Simulation summary

(HF)2(ClF3) in Cm / r2SCAN+D4 / cell volume per atom 13 Å3/atom
PbFCl-type lead fluoroiodide / rev-vdW-DF2 / cell volume per atom 27 Å3/atom; vs expt.: volume = 26.33 Å³/atom (293 K, diffraction)
KH2Cl3 in Imm2 / r2SCAN+rVV10 / cell volume per atom 22 Å3/atom
YPd2Be5 in P-6m2 / DFT-PBEsol / cell volume per atom 12 Å3/atom
ReB3 in P-6m2 / DFT-r2SCAN / cell volume per atom 8 Å3/atom
YbMg4S5 in R-3m / DFT-r2SCAN / cell volume per atom 19 Å3/atom
Ba2NbO2F4 in I4/mmm / DFT-PBEsol / cell volume per atom 15 Å3/atom
GdScIr2H4 in Amm2 / DFT-r2SCAN / cell volume per atom 12 Å3/atom